| compound | space group | system | lab value | method | remark | result |
|---|---|---|---|---|---|---|
| ordered Mg0.25Zn0.75O | P3m1 | - | Mg0.25Zn0.75O (alloy, P63mc): band gap = 3.83 eV (film, optical absorption) | HSE06@PBE | - | calculated direct gap E_g,dir 2.817 eV |
| ordered Cs0.75Rb1.25O | Cm | 42% unlike-species pairs, Cm ordering | - | HSE06+D3(BJ) | - | calculated direct gap E_g,dir 1.504 eV |
| Cd1 Mn1 Se2 | I41/amd | - | - | DFT-PBE | - | magnetization M 0.00 μB/atom |
| Ge5 Se7 Sn2 | C2/m | - | - | DFT (LDA) | - | formation energy from the elements -0.29 eV per atom |
| ordered Ba0.5Sr0.5O | R-3m | -4.5% isotropic strain within the (0001) plane | - | MACE-MPA-0 (machine-learned potential) | - | V/N 18.4 Å^3/atom |
| SrIn2As2 | P63/mmc | - | - | DFT-PBEsol | without LO-TO splitting | highest Γ-point phonon frequency 205 cm⁻¹ |
| Sc3CoC4 | Immm | -2% uniaxial strain along [100] | unstrained Sc3CoC4 (Immm): volume = 11.11 Å³/atom (293 K, diffraction) | DFT (r2SCAN) | - | V/N 11.0 Å^3/atom |
| rock-salt TiN | Fm-3m | -1% isotropic strain within the (110) plane | - | GFN1-xTB (tight binding) | - | E_strain 2.067 meV per atom; mean biaxial stress (tension positive) -3.972 GPa |
| Cu5 In3 O4 | C2 | +2.25% isotropic strain within the (100) plane | - | HSE06+D3(BJ) | doubtful: the step to a band edge, which was taken from another method's bands, may not hold here | calculated direct gap E_g,dir 0.644 eV |
| fcc Ir | Fm-3m | - | shear modulus = 220.6 GPa, Young's modulus = 528 GPa (fcc), C11 = 580 GPa (fcc, 298 K), C12 = 242 GPa (single crystal, 300 K), C44 = 262 GPa (fcc) | GFN1-xTB (tight binding) | - | G_VRH 112.3 GPa; E_VRH 286.8 GPa; elastic stiffness constant C11 356.7 GPa; elastic stiffness constant C12 143.1 GPa; elastic stiffness constant C44 116.1 GPa |
| Au1 I1 | P63mc | - | Au1 I1 (P42/ncm): formation enthalpy = 0 eV/atom (298 K) | DFT (r2SCAN) | - | formation energy from the elements -0.03 eV per atom |
| H2 Mg1 | Pa-3 | - | H2 Mg1 (P42/mnm): volume = 10.27 Å³/atom (diffraction) | DFT (LDA) | - | V/N 8.8 Å^3/atom |
| zinc-blende InN | - | uniaxially strained by -1% along [111] | unstrained InN (P63mc): volume = 15.39 Å³/atom (diffraction) | DFT-PBE | - | V/N 15.9 Å^3/atom |
| PbGeSTe | R3m | - | - | DFT-PBEsol | - | lowest zone-center optical phonon frequency (negative if imaginary) 61.76 cm⁻¹ |
| Sc1 V1 W1 | Imma | - | - | DFT-PBE | - | calculated density 8.742 g/cc; mean nearest-neighbour distance 2.805 Å; cell parameter a 5.320 Å; length of lattice vector b 5.334 Å; c 7.491 Å; average Sc-site bond length (16 nearest neighbors) 3.152 Å |
| ordered Ba0.5Sr0.5HfO3 | P4/mmm | +3% isotropic strain within the (001) plane | - | r2SCAN+rVV10 | - | E_strain 29.18 meV per atom; mean biaxial stress (tension positive) 10.66 GPa |